Computed values

r²SCAN run on 3C-SiC in F-43m, (110) plane strained biaxially by +1.5% finished: lowest zone-centre optic mode frequency (negative when imaginary) = 761.9 cm^-1
DFT-LDA run on W2AlNi in Pmm2, in the W2IrNi lattice finished: DOS within ~0.2 eV of E_F = 0.887 states/eV per atom, mean magnitude of the group velocity on the Fermi surface = 2.709 10⁵ m/s
HSE run on LaTe2 in Pmmn finished: theoretical band-gap energy = 0.00 eV
r²SCAN run on Zr2NbC2N in I4/mmm finished: DOS within ~0.2 eV of E_F = 0.301 states/eV per atom, direction-averaged Drude plasma frequency = 6.269 eV, in-plane Drude plasma frequency = 6.079 eV, intraband plasma frequency ω_p (E ∥ c) = 6.635 eV, ρ × λ (directional average) = 9.920 10⁻¹⁶ Ω m², product of resistivity and electron mean free path in the ab plane = 10.38 10⁻¹⁶ Ω m²
r²SCAN run on Cd5HgSe6 in P31m (remark: doubtful) finished: κ_L (⊥ c, 300 K) = 1.974 W/(m·K), direction-averaged lattice contribution to the thermal conductivity at room temperature with every element isotopically pure = 2.121 W/(m·K)
SevenNet-l3i5 (machine-learned potential) run on Sc3S2 in R-3m finished: C44 = 45.18 GPa, ν_VRH = 0.330, polycrystalline longitudinal elastic wave velocity v_l = 6.474 km s⁻¹, aggregate shear-wave velocity V_S = 3.258 km s⁻¹, Debye temperature from elastic constants = 405.1 K
HSE run on PtSBr2 in P2_1/m, (100) biaxial strain, ε_∥ = +2%, ε_⊥ = 0 finished: theoretical band-gap energy = 2.12 eV
HISS run on Cu3PTe4 in P-43m finished: ν_VRH = 0.312, polycrystalline longitudinal elastic wave velocity v_l = 3.898 km s⁻¹, aggregate shear-wave velocity V_S = 2.037 km s⁻¹, Debye temperature from elastic constants = 230.2 K
HSE run on LaNi2Sn in R-3m (remark: without LO-TO splitting) finished: highest optical phonon frequency at Γ = 219 cm^-1
GGA-PBEsol run on Cd2STe in I4_1/amd finished: E_f = -0.36 eV/atom
AM05 run on Y2NBi in P4/nmm, (110) plane strained biaxially by -2% finished: volume per atom = 22.0 Å³/atom
HSE run on Eu3Bi2 in P-3m1 finished: total magnetic moment per atom = 4.20 μB per atom
HSE run on Cu2ZnI4 in I-42m finished: theoretical band-gap energy = 3.09 eV; vs experimental value: Cu2ZnI4 (I-42m): band gap 3.1 eV (film, optical absorption)
r²SCAN run on Ni5Au in P4/mmm finished: volume per atom = 11.8 Å³/atom
HSE run on Al2BNP2 in Cm finished: E_f = -0.63 eV/atom
r²SCAN run on LiSn2I5 in C2, +2% uniaxial strain along [100], other dimensions held finished: average high-frequency dielectric constant = 6.665, directionally averaged long-wavelength refractive index = 2.582
v2-sregTM run on TiMoSi3C5 in P3m1 finished: DOS within ~0.2 eV of E_F = 0.320 states/eV per atom
HSE run on Hg2Cd3S4Se in R3m finished: theoretical lowest direct bandgap = 0.756 eV
GGA-PBEsol run on Ba3La in P4/mmm finished: lowest zone-centre optic mode frequency (negative when imaginary) = 38.78 cm^-1
HSE run on MgCd2Hg2Se5 in Imm2 finished: theoretical band-gap energy = 1.00 eV
evGW0@r2SCAN run on Mg2CdZnO4 in P-4m2, at 6 GPa finished: theoretical lowest direct bandgap = 3.599 eV
r²SCAN run on CsVTe2 in C2/c finished: unit-cell parameter a = 8.252 Å, unit-cell edge length b = 13.69 Å, cell length c = 6.400 Å, density = 4.393 g/cm^3, ⟨d_NN⟩ = 2.950 Å, lattice angle β of the conventional cell = 113.3 deg
MVS run on GaAl3N3As in Cm finished: theoretical band-gap energy = 0.00 eV
r²SCAN run on CrTiCoSi in F-43m, in the CrMnCoSi lattice (remark: doubtful: a control may not isolate what it is meant to, or may not be quite as described) finished: total magnetic moment per atom = 0.25 μB per atom
HISS run on MoVS4 in P-6m2 finished: maximum atom-resolved spin moment = 1.132 μB
DFT-LDA run on Ti3NbAl4 in Pm finished: theoretical band-gap energy = 0.00 eV
GGA-PBEsol run on ScInN2 in Pmma finished: lowest zone-centre optic mode frequency (negative when imaginary) = 63.22 cm^-1
PET-MAD-S 1.6 (machine-learned potential) run on AgIn3P2Te2 in P-4m2 finished: volume per atom = 29.6 Å³/atom
r²SCAN run on Ca2Si in Fm-3m finished: volume per atom = 30.6 Å³/atom
HSE run on Sn6Si3Ge in R3m finished: theoretical band-gap energy = 0.16 eV
GFN1-xTB (tight binding) run on CGe2Si7 in R3m (remark: doubtful: the gap is so narrow that the bands may be crossed or inverted) finished: theoretical band-gap energy = 0.13 eV
GGA-PBEsol run on LaPtSb in F-43m (remark: without LO-TO splitting) finished: highest optical phonon frequency at Γ = 155 cm^-1